With DFT (PBEsol), we obtain for Ge5Se4Te in C2/m (at 1.5 GPa) an atomic volume of 22 A^3/atom.

With DFT (PBEsol), we obtain for CdHg2Zn3O6 in Cm, no. 8 (biaxial ε∥ = +3%, (100) plane) an atomic volume of 15 A^3/atom.

Calculations on PaIr3 in Pm-3m (+2.4% biaxial strain in the (001) plane) with optB86b-vdW yield an atomic volume of 17 A^3/atom. As measured, unstrained PaIr3 (Pm-3m) has a volume of 16.57 Å³/atom (diffraction).

Calculations on Li6CSe in P-6m2, no. 187 with DFT (PBEsol) (remark: doubtful) yield an atomic volume of 13 A^3/atom.

With WC, we obtain for InGaPAs in R3m, no. 160 an atomic volume of 25 A^3/atom.

With PET-MAD-S 1.6 (machine-learned potential), we obtain for ZnC2Se2 in Pc (+2.4% biaxial strain in the (010) plane) an atomic volume of 16 A^3/atom.

With PET-OMat-S (machine-learned potential), we obtain for Mg2CeLa in Fm-3m, no. 225 (biaxial ε∥ = -0.5%, (001) plane) an atomic volume of 30 A^3/atom.

With DFT (PBEsol), we obtain for HfNb3Ge4 in Pmmn, no. 59 an atomic volume of 17 A^3/atom.

With PW91, we obtain for InNiO3 in P6_3/mmc, no. 194 an atomic volume of 12 A^3/atom.

Calculations on LaBe in Pm-3m, no. 221 with DFT-LDA yield an atomic volume of 22 A^3/atom.

With MACE-MPA-0 (machine-learned potential), we obtain for ZnSn5O6 in Cm, no. 8 an atomic volume of 19 A^3/atom.

Calculations on Fe2PdNi in P3m1 with DFT (PBEsol) yield an atomic volume of 12 A^3/atom.

Calculations on SnSiO4 in Cmmm, no. 65 with SevenNet-l3i5+D3(BJ) (machine-learned potential) yield an atomic volume of 10 A^3/atom.

With MACE-MPA-0 (machine-learned potential), we obtain for MnFe4Co2 in Fmm2, no. 42 (biaxial ε∥ = +0.8%, (001) plane) an atomic volume of 12 A^3/atom.

With MACE-MPA-0 (machine-learned potential), we obtain for SnZnSSe in R3m, no. 160 an atomic volume of 28 A^3/atom.

Calculations on NiPdMn2Co4O8 in C2/m, no. 12 with DFT (PBE) yield an atomic volume of 10 A^3/atom.

With SevenNet-0 (machine-learned potential), we obtain for LuYIn4Ga2 in Pmm2, no. 25 (biaxial ε∥ = +3%, (001) plane) an atomic volume of 23 A^3/atom.

Calculations on Zn2SSe in P3m1 (+0.5% biaxial strain in the (0001) plane) with r2SCAN meta-GGA yield an atomic volume of 21 A^3/atom.

With MACE-MPA-0 (machine-learned potential), we obtain for SnGeTi2O8 in P3, no. 143 (at 3 GPa) an atomic volume of 20 A^3/atom.

Calculations on InGa2N3 in R3, no. 146 (biaxial ε∥ = -2.4%, (0001) plane) with GFN1-xTB (tight binding) yield an atomic volume of 14 A^3/atom.

With DFT (PBEsol), we obtain for W5Co in Cmmm, no. 65 (at 7.5 GPa) an atomic volume of 15 A^3/atom.

Calculations on BiInS2Te in Imm2, no. 44 with DFT (PBE) yield an atomic volume of 39 A^3/atom.

With EAM (force field), we obtain for Ag4Cu3Al in Pmm2, no. 25 (biaxial ε∥ = +1%, (100) plane) an atomic volume of 16 A^3/atom.

With PET-OMat-S (machine-learned potential), we obtain for Hf2Au in I4/mmm, no. 139 an atomic volume of 21 A^3/atom. As measured, it has a volume of 20.19 Å³/atom (diffraction).

Calculations on SnO2 in P6222 with PET-OMAD-S+D3(BJ) (machine-learned potential) yield an atomic volume of 22 A^3/atom. Experimentally, SnO2 (P42/mnm) has a volume of 11.92 Å³/atom (diffraction).

Calculations on Ca2Sb in I4/mmm, no. 139 with PET-MAD-S 1.6 (machine-learned potential) yield an atomic volume of 31 A^3/atom. In the lab, Ca2Sb (I4mm) shows a volume of 30.04 Å³/atom (diffraction).

With DFT (PBEsol), we obtain for Pb2HfTiO6 in P4mm, no. 99 an atomic volume of 13 A^3/atom.

Calculations on GeS in R3m, no. 160 with AM05 yield an atomic volume of 19 A^3/atom. Measurements on GeS (Pnma) find a volume of 20.54 Å³/atom (diffraction).

Calculations on SnGe in P6_3/mmc, no. 194 with GFN1-xTB (tight binding) (remark: doubtful: it relaxed to a cell whose proportions differ from the given one's by over 8%) yield an atomic volume of 21 A^3/atom.

With DFT-LDA, we obtain for Mg2CdZnTe4 in P3m1, no. 156 (ordered, space group P3m1, 30% unlike pairs) an atomic volume of 32 A^3/atom.

Calculations on Ge3Si3N8 in Pm, no. 6 with DFT (PBEsol) yield an atomic volume of 11 A^3/atom.

Calculations on CdAlGaTe4 in I-4, no. 82 with r2SCAN meta-GGA yield an atomic volume of 33 A^3/atom.